First-principles data

Compound, Symmetry, System, measured, Theory, Result
NiNbAs2, Pnma, -, -, PBE, magnetic moment per atom 0.00 μB/atom
MoMn3B4, Pm, -, -, r²SCAN, ρ 6.93 g/cm3; energy relative to the most stable decomposition products 32 meV per atom; cohesive energy 5.46 eV/atom; N(EF) 0.33 per eV per atom
Sc2Pt3Ga, P-3m1, -, -, r²SCAN, calculated Eg 0.00 eV
Y4MgP3, P63/mmc, -, -, r²SCAN, ρ 3.83 g/cm3; energy relative to the most stable decomposition products 73 meV per atom; cohesive energy 4.90 eV/atom; N(EF) 0.41 per eV per atom
selenium diiodide, P4_2/mnm, -, -, optB86b-vdW, calculated Eg 0.73 eV
antiperovskite Ca3SbN, -, -, -, r2SCAN+rVV10, formation energy from the elements -1.33 eV/atom
CrSr3N3, P6_3/m, "double counting: fixed, kelvin: 600", -, "PBEsol+DMFT at 600 K with a fixed double counting, paramagnetic", "gap in the paramagnetic DMFT spectral function 0.0 eV; DMFT quasiparticle mass enhancement m*/mb 1.1; Sommerfeld constant per formula unit calculated within DMFT 5.5 mJ/(mol K²); maximum persistent local moment μ_loc (one Cartesian component, paramagnetic DMFT) 0.1 μ_B; maximum DMFT instantaneous local moment √⟨m_z²⟩ 1.67 μ_B"
hieratite (potassium hexafluorosilicate), -, -, volume = 14.99 Å³/atom (diffraction), PBE, atomic volume 15.8 Å^3/atom
LiPN2, I-42d, -, -, PBE, bulk modulus K 134 GPa
PBr4Cl3, P2_1/m, -, -, r2SCAN+D4, magnetic moment per atom 0.00 μB/atom
LiTaS3, Cmcm, -, -, HSE06, calculated Eg^dir 0.62 eV
Be2Ni2Hf, I4/mmm, -, -, r²SCAN, formation energy from the elements -0.39 eV/atom
cesium antimonide, P6_3/m, -, -, PBE, atomic volume 67.0 Å^3/atom
V3Co3S8, R-3m, -, -, r²SCAN, formation energy from the elements -0.88 eV/atom
Ti8P15, Pm, -, -, r²SCAN, ρ 4.20 g/cm3; energy relative to the most stable decomposition products 30 meV per atom; cohesive energy 4.73 eV/atom; N(EF) 0.17 per eV per atom
RaAg2GeS4, I-42m, -, -, PBEsol, magnetic moment per atom 0.00 μB/atom
YCs2I2Cl4, I4/mmm, -, -, r2SCAN+rVV10, atomic volume 35.9 Å^3/atom
Li5TaO5, I-4, -, -, r²SCAN, magnetic moment per atom 0.00 μB/atom
Sr2Mn2O5, Cmcm, -, Sr2Mn2O5 (Pbam): volume = 12.58 Å³/atom (diffraction), r2SCAN+U, atomic volume 13.4 Å^3/atom
BeLuSi, P6_3/mmc, -, -, r²SCAN, atomic volume 16.2 Å^3/atom
In5NaSe8, F-43m, -, -, r2SCAN+rVV10, magnetic moment per atom 0.00 μB/atom
rubidium metaphosphate, P2_1, -, -, PBE, ρ 2.78 g/cm3; cohesive energy 4.96 eV/atom
L10 iron palladium, P4/mmm, "double counting: fixed, kelvin: 600", -, PBEsol+DMFT at 600 K with a fixed double counting, magnetic-ion share of the DMFT DOS at the gap edge where that share is smaller (0 if gapless or if a wide band sets the gap) 0.0 %
IrCoB2, Pmc2_1, -, -, r²SCAN, ρ 12.70 g/cm3; energy relative to the most stable decomposition products 103 meV per atom; cohesive energy 6.23 eV/atom; N(EF) 0.21 per eV per atom
RhIrSi, Pnma, -, -, PBE, atomic volume 13.6 Å^3/atom
chalcopyrite CuGaSe2, I-42d, -, -, "a Pourbaix diagram (r2SCAN+rVV10, with tabulated energies of ions and oxides)", maximum fraction of atoms other than O and H dissolved or released as gas at pH 1 between −0.7 and 0.7 V 100 %; Pilling–Bedworth ratio for the O-containing solids formed at the material's least stable point from −0.7 to 0.7 V at pH 1 0.0; largest thermodynamic driving force for aqueous decomposition at pH 1 over the −0.7 to 0.7 V potential window 0.72 eV/atom
Cu2Te, P-3m1, -, -, HSE06, atomic volume 21.1 Å^3/atom
Cs2LiSbBr6, Fm-3m, -, -, r2SCAN+rVV10, atomic volume 33.1 Å^3/atom
Rb3Pd2PtF9, P-3m1, -, -, r²SCAN, maximum local magnetic moment 1.18 μ_B; μ0M 0.00 T
V2Ba3O7, I4/mmm, -, -, r2SCAN+U+rVV10, formation energy from the elements -2.94 eV/atom
InPO4, I-4, -, "InPO4 (orthorhombic, Cmcm): density = 4.9 g/cm³ (298 K)", PBE, ρ 3.20 g/cm3; cohesive energy 4.98 eV/atom
Mg(SO3F)2·2H2O, P2_1/c, -, -, r2SCAN+rVV10, ρ 2.24 g/cm3; energy relative to the most stable decomposition products 29 meV per atom; cohesive energy 4.14 eV/atom